DFT results

DD-r2SCANH with spin-orbit coupling predicts that Rb4Ge(P2S6)2 (space group C2/c) (on the r2SCAN+rVV10 structure) has a calculated band gap of 4.08 eV. When Rb4Ge(P2S6)2 (monoclinic) is measured, the band gap is 3.0 eV.

CAM-B3LYP gives Ni3TeO6 (space group R3, No. 146) (on the r2SCAN+U structure) a calculated band gap of 6.51 eV. In the lab, Ni3TeO6 (R3) shows a band gap of 2.6 eV (single crystal, optical transmittance).

r2SCAN0 predicts that EuZnGeS4 (space group Fddd, No. 70) has a calculated band gap of 2.16 eV. Experiment gives EuZnGeS4 (orthorhombic, Fdd2) a band gap of 2.26 eV (single crystal).

HSE06 gives alpha-V2O5 (on the r2SCAN+rVV10 structure) a calculated band gap of 3.25 eV. Experimentally, it has a band gap of 2.35 eV.

HSE06 with spin-orbit coupling predicts that alpha-CuInSe2 (on the r2SCAN structure) has a calculated band gap of 0.67 eV. Measurements on CuInSe2 (I-42d) find a band gap of 1.04 eV (298 K).

HSE06 gives LiGaSe2 (space group Pna21) a calculated band gap of 3.19 eV. When LiGaSe2 (Pna21) is measured, the band gap is 3.3 eV (powder, diffuse reflectance).

HSEsol gives ilmenite (FeTiO3) a calculated band gap of 2.08 eV.

r2SCAN with spin-orbit coupling gives forsterite (Mg2SiO4) (on the r2SCAN structure) a calculated band gap of 5.66 eV. Measurements on Mg2SiO4 (Pnma) find a band gap of 8.7 eV (forsterite, 300 K, normal-incidence specular reflectance).